Formula & Symmetry & System & measured & Method & Remark & Result \\
\hline
tetragonal NiAuMg2 & P4/mmm & +1% equibiaxial strain in (110), other strain components zero & - & PBE & - & average nearest-neighbor distance 2.782 Å; d_min(Mg–first shell) 2.782 Å; longest Mg–neighbour distance in the first coordination sphere 3.349 Å \\
cubic Nb6PtAl & Pm-3 & - & - & PET-OMAD-S (machine-learned potential) & - & ΔE_f -0.3 eV/atom \\
ferruccite (NaBF4) & - & - & volume = 12.11 Å³/atom (diffraction) & PBEsol & - & cell volume per atom 12 Å^3/atom \\
trigonal Co2Ag3Cu11 & P3m1 & -1.6% axial strain in the [0001] direction & - & EAM (force field) & - & elastic strain energy 1.747 meV/atom; applied uniaxial stress (σ > 0 for tension) -2.685 GPa \\
As2SiWO8 & Pm & - & - & PBE0@PBE & - & theoretical E_gap 4.4 eV \\
tetragonal NaBiTi2O6 & P4mm & +1% isotropic strain within the (001) plane & - & LDA & - & strain perpendicular to the (001) plane -1.495 % \\
orthorhombic In3P2As & Imm2 & - & - & GFN1-xTB (tight binding) & without LO-TO splitting & ω_max(Γ) 340 cm^-1 \\
wurtzite GaN & - & -1% axial strain in the [11-20] direction & unstrained GaN (wurtzite, P63mc): electron mass = 0.2 m_e & PBE & - & conduction-band effective mass 0.16 m0 \\